Computed values

[GGA-PBEsol] hexagonal N2NbZr (space group P-6m2, hexagonal): resistivity ρ at 300 K = 24 uOhm cm
[GGA-PBE] tetragonal AuHf2 (space group I4/mmm, tetragonal): formation energy per atom = -0.5 eV atom⁻¹
[LDA] CaZn2As2 (space group P-3m1), on the lattice of CaZn2P2: calculated lowest direct band-gap energy E_dir = 1.003 eV
[GGA-PBEsol] tetragonal As2GeMg (space group I-42d, tetragonal): V/N = 25 Å3/atom
[GGA-PBEsol] zinc-blende GaP (space group F-43m), at 2 GPa: length of lattice vector a = 5.395 Å, mass per unit volume = 4.259 g/cm³, mean nearest-neighbour distance = 2.336 Å, d_min(Ga–first shell) = 2.336 Å, maximum first-shell bond length around gallium = 2.336 Å, volumetric strain = -2.195 %; vs observed: GaP (F-43m) at ambient pressure: density 4.1297 g/cm³ (single crystal, 300 K); GaP (zincblende, F-43m) at ambient pressure: a = 5.451 Å (298 K)
[PET-OMAD-S (machine-learned potential)] orthorhombic ordered Si0.5Ge0.5 (space group Pmma, orthorhombic): V/N = 21 Å3/atom
[HSE] O3-NaScO2 (space group R-3m), +2% biaxial strain in the (0001) plane: calculated lowest direct band-gap energy E_dir = 6.490 eV
[HSE06@PBE] tetragonal InLiO2, biaxial ε∥ = -1%, (001) plane: calculated lowest direct band-gap energy E_dir = 4.073 eV
[PET-OMAD-S (machine-learned potential)] alpha-Sc: V/N = 24 Å3/atom; vs observed: volume 24.81 Å³/atom (diffraction)
[GW (G0W0@PBE)] rhombohedral LiS2Sc (space group R-3m, rhombohedral), +2.25% [1-100] uniaxial strain: calculated lowest direct band-gap energy E_dir = 4.072 eV
[GGA-PBEsol] cubic AlRu (space group P213, cubic): Poisson's ratio (Voigt–Reuss–Hill average) = 0.319, isotropic aggregate VP = 6.398 km/s, transverse wave speed cT in a polycrystalline solid = 3.297 km/s, elastic Debye temperature θD = 459.1 K; vs observed: AlRu (Pm-3m): Poisson's ratio 0.28 (polycrystal, experimental column of Table 8)
[PET-OMAD-S (machine-learned potential)] tetragonal CaGe2Ni2 (space group I4/mmm, tetragonal): V/N = 16 Å3/atom